rhombohedral Hf₂CS [R3m] by SCAN -> mean atomic volume 15 Å^3/atom
tetragonal PbMg₂GeP₄ [I4̄] by HSE06 hybrid DFT -> mean atomic volume 24 Å^3/atom
orthorhombic WP₂ [Cmc2₁] by r2SCAN+SOC -> mean atomic volume 15 Å^3/atom; vs measured: volume 14.64 Å³/atom (diffraction)
orthorhombic Ba₄TeSeH₄ [Cmmm] by DFT (PBEsol) -> mean atomic volume 24 Å^3/atom
rhombohedral ZrSi₅C₆ [R3] by PET-OMAD-S (machine-learned potential) -> mean atomic volume 11 Å^3/atom
rhombohedral In₄GaAsBi₄ [R3m] by DFT (PBEsol) -> mean atomic volume 35 Å^3/atom
hexagonal AuCN [P6mm] by r2SCAN+D3(BJ) -> mean atomic volume 16 Å^3/atom
orthorhombic AlNa₃P₂ [Ibam] by r2SCAN meta-GGA -> mean atomic volume 22 Å^3/atom; vs measured: volume 22.63 Å³/atom (diffraction)
orthorhombic CoMn [Pmma], 8 GPa by SOGGA -> mean atomic volume 10 Å^3/atom
ilmenite-type TiZnO₃ [R3̄], (0001) plane strained biaxially by +1.2% by DFT (PBEsol) -> mean atomic volume 10 Å^3/atom
L12 PbPt₃ [Pm3̄m] by WC -> mean atomic volume 17 Å^3/atom; vs measured: volume 16.71 Å³/atom (diffraction)
tetragonal CoMo₄P [I422] by PET-OMat-S (machine-learned potential) -> mean atomic volume 14 Å^3/atom
orthorhombic PtTa [Pmma] by r2SCAN+D3(BJ)-ATM+SOC -> mean atomic volume 16 Å^3/atom
SrRuIrSe6 [P312] by OFR2 -> mean atomic volume 23 Å^3/atom
rock-salt SnS by HSE06 hybrid DFT -> mean atomic volume 25 Å^3/atom; vs measured: volume 24.39 Å³/atom (diffraction)
rhombohedral LaNa₂CsI₆ [R3] by r2SCAN meta-GGA -> mean atomic volume 46 Å^3/atom
monoclinic GaYN₂ [P2/m] by PET-MAD-S 1.6 (machine-learned potential) -> mean atomic volume 12 Å^3/atom
trigonal AlGa₅Sb₆ [P3m1] by DFT-LDA -> mean atomic volume 28 Å^3/atom
CaCd2ZnSe4 [R3m] by HISS -> mean atomic volume 29 Å^3/atom
hexagonal Sc₂N [P6₃mc] by MACE-MPA-0 (machine-learned potential) -> mean atomic volume 16 Å^3/atom
tetragonal SnAl₄ [I4/m] by MACE-MPA-0 (machine-learned potential) -> mean atomic volume 18 Å^3/atom
Cd4ZnO5 [I4] by DFT (PBEsol) -> mean atomic volume 12 Å^3/atom
AgCu3Ga2 [P3m1] by DFT (PBEsol) -> mean atomic volume 14 Å^3/atom
Ba2LaZrO6 [C2/m], -2.4% uniaxial strain along [010] by DFT (PBEsol) -> mean atomic volume 16 Å^3/atom